First-principles data

Within DFT-r2SCAN, ZrFeBe2 (space group R-3m) is found to have a bulk modulus of 116 GPa. Within DFT-PBE, cubic NiO is found to have a bulk modulus of 194 GPa. As measured, NiO (Fm-3m) has a bulk modulus of 190 GPa (rocksalt). scheelite-type PbWO4 was studied in DFT-r2SCAN, where its bulk modulus equals 76 GPa. When it is measured, the bulk modulus is 64 GPa (single crystal, high-pressure single-crystal X-ray diffraction). Within DFT-r2SCAN, W2OsB2 (space group Cmmm) (no spin) is found to have a bulk modulus of 356 GPa. BiInO3 (space group Pnma) was studied in r2SCAN+rVV10, where its bulk modulus equals 154 GPa. Tl2Bi2SnS6 (space group P-31m) was studied in r2SCAN+rVV10, where its bulk modulus equals 40 GPa. BaMn(CO3)2 (space group P63/m) was studied in r2SCAN+rVV10, where its bulk modulus equals 80 GPa. GdGaO3 (space group Pnma) was studied in DFT-r2SCAN, where its bulk modulus equals 196 GPa. Within DFT-PBE, TmAu3 (space group P63/mmc) is found to have a bulk modulus of 109 GPa. Na2CaCl4 (space group Imma) was studied in DFT-r2SCAN, where its bulk modulus equals 23 GPa. Within DFT-r2SCAN, V4Al (space group I4/mmm) is found to have a bulk modulus of 141 GPa. CaAu2O4 (space group I41/a) was studied in r2SCAN+rVV10, where its bulk modulus equals 121 GPa.